DFT results

With DFT (r2SCAN), we obtain for Y2RhSi [Amm2, #38] (remark: without LO-TO splitting) a top zone-centre optical mode of 307 cm⁻¹.

With DFT (PBEsol), we obtain for CdZnTe2 [P3m1] (remark: without LO-TO splitting) a top zone-centre optical mode of 190 cm⁻¹.

With DFT (r2SCAN), we obtain for high-temperature tetragonal NbPO5 (biaxial ε∥ = -0.8%, (100) plane) (remark: without LO-TO splitting) a top zone-centre optical mode of 1186 cm⁻¹.

With DFT (PBEsol), we obtain for Cd4HgS2Se3 [R3m] (remark: without LO-TO splitting) a top zone-centre optical mode of 281 cm⁻¹.

With DFT (PBEsol), we obtain for Mo3Co2Ni [P-6m2, #187] (remark: without LO-TO splitting) a top zone-centre optical mode of 247 cm⁻¹.

With rev-vdW-DF2, we obtain for LaPdPb [P6_3mc, #186] (remark: without LO-TO splitting) a top zone-centre optical mode of 143 cm⁻¹.

With DFT (PBEsol), we obtain for MgZnGa [I4mm, #107] (remark: without LO-TO splitting) a top zone-centre optical mode of 237 cm⁻¹.

Calculations on ZrVAl2 [I4/mmm, #139] with hybrid DFT (HSE06) (remark: without LO-TO splitting) yield a top zone-centre optical mode of 317 cm⁻¹.

With DFT (LDA), we obtain for InGa3As4 [R3m] (remark: without LO-TO splitting) a top zone-centre optical mode of 271 cm⁻¹.

With DFT (r2SCAN), we obtain for GaAlAsSb [Pmm2, #25] (remark: without LO-TO splitting) a top zone-centre optical mode of 349 cm⁻¹.

With PET-MAD-S 1.6 (machine-learned potential), we obtain for Ru2Rh4In5Ga [I4mm, #107] (uniaxially strained by +2% along [110]) (remark: without LO-TO splitting) a top zone-centre optical mode of 228 cm⁻¹.

Calculations on CuGeAsTe [R3m, #160] with DFT (r2SCAN) (remark: without LO-TO splitting) yield a top zone-centre optical mode of 246 cm⁻¹.

Calculations on 3R-TaS2 with optPBE-vdW (remark: without LO-TO splitting) yield a top zone-centre optical mode of 386 cm⁻¹. When TaS2 (2H, P63/mmc) is measured, the highest zone-centre phonon is 404 cm⁻¹ (single crystal, 300 K, Raman spectroscopy).

Calculations on In4GaP4Sb [Imm2, #44] (P = 1.5 GPa) with hybrid DFT (HSE06) (remark: without LO-TO splitting) yield a top zone-centre optical mode of 347 cm⁻¹.

Calculations on Sr2BaAl [P4mm] with hybrid DFT (HSE06) (remark: without LO-TO splitting) yield a top zone-centre optical mode of 166 cm⁻¹.

With hybrid DFT (HSE06), we obtain for Rb4AuBr3 [Cmmm, #65] (remark: without LO-TO splitting) a top zone-centre optical mode of 87 cm⁻¹.

Calculations on HfCuZn6 [P4/mmm, #123] with SevenNet-0 (machine-learned potential) (remark: doubtful: it relaxed to a cell whose proportions differ from the given one's by over 8%; without LO-TO splitting) yield a top zone-centre optical mode of 170 cm⁻¹.

With DFT (r2SCAN), we obtain for hexagonal WSi2 [P6222] (+0.5% uniaxial strain along [1-100]) (remark: without LO-TO splitting) a top zone-centre optical mode of 423 cm⁻¹. In experiments on WSi2 (I4/mmm), the highest zone-centre phonon is 450 cm⁻¹ (film, Raman scattering).

Calculations on HfNbFe [Imma] with HISS (remark: without LO-TO splitting) yield a top zone-centre optical mode of 324 cm⁻¹.

With DFT (PBEsol), we obtain for TiPd3Si8 [Pm-3m] (on the lattice of NiPd3Si8) (remark: without LO-TO splitting) a top zone-centre optical mode of 432 cm⁻¹.

Calculations on Mg2Cd3ZnO6 [C2, #5] with MACE-MPA-0 (machine-learned potential) (remark: without LO-TO splitting) yield a top zone-centre optical mode of 580 cm⁻¹.

With DFT (PBEsol), we obtain for Mg2Pt4Pd2B [I4/mmm, #139] (remark: without LO-TO splitting) a top zone-centre optical mode of 655 cm⁻¹.

Calculations on Ag2ZnI4 [I-4, #82] with DFT (PBEsol) (remark: without LO-TO splitting) yield a top zone-centre optical mode of 180 cm⁻¹.

Calculations on CsInI2 [C2/c, #15] with PET-OMat-S (machine-learned potential) (remark: without LO-TO splitting) yield a top zone-centre optical mode of 73 cm⁻¹.